MS0 run on LaAg2Si2 (Fmmm, no. 69) finished: electronic density of states near the Fermi level (within about 0.4 eV) = 0.236 states/eV per atom
MS-B86bl run on eta-Mn3N2, -2.4% strain applied along the [001] axis finished: electronic density of states near the Fermi level (within about 0.4 eV) = 0.431 states/eV per atom, largest on-site spin moment = 3.414 Bohr magnetons, strain energy per atom = 8.239 meV/atom, uniaxial stress (tension positive) = -7.705 GPa [expt.: unstrained Mn3N2 (I4/mmm): ordered moment 3.4 μB (for Mn, 11 K, neutron powder diffraction)]
SCAN run on WMoRuNi (Pmmm, no. 47) finished: V/N = 14 Å³/atom
HSE12 run on Y2ZnAl (Amm2, no. 38) finished: electronic density of states near the Fermi level (within about 0.2 eV) = 0.484 states/eV per atom, average Fermi velocity = 4.180 10⁵ m/s
PET-MAD-S 1.6 (machine-learned potential) run on Pb4CdS5 (R-3m) finished: B_0 = 60 GPa
MACE-MPA-0 (machine-learned potential) run on Mg3BN3 (P4/mmm, no. 123), +3% biaxial strain parallel to (001) finished: V/N = 11 Å³/atom [expt.: unstrained Mg3BN3 (P63/mmc): volume 12.46 Å³/atom (diffraction)]
DFT (r2SCAN) run on Au3AlRh2S6 (C2/m, no. 12) finished: ΔE_f = -0.7 eV atom⁻¹
AM05 run on Mg2CdZnSeS3 (Pm, no. 6) finished: ΔE_f = -0.9 eV atom⁻¹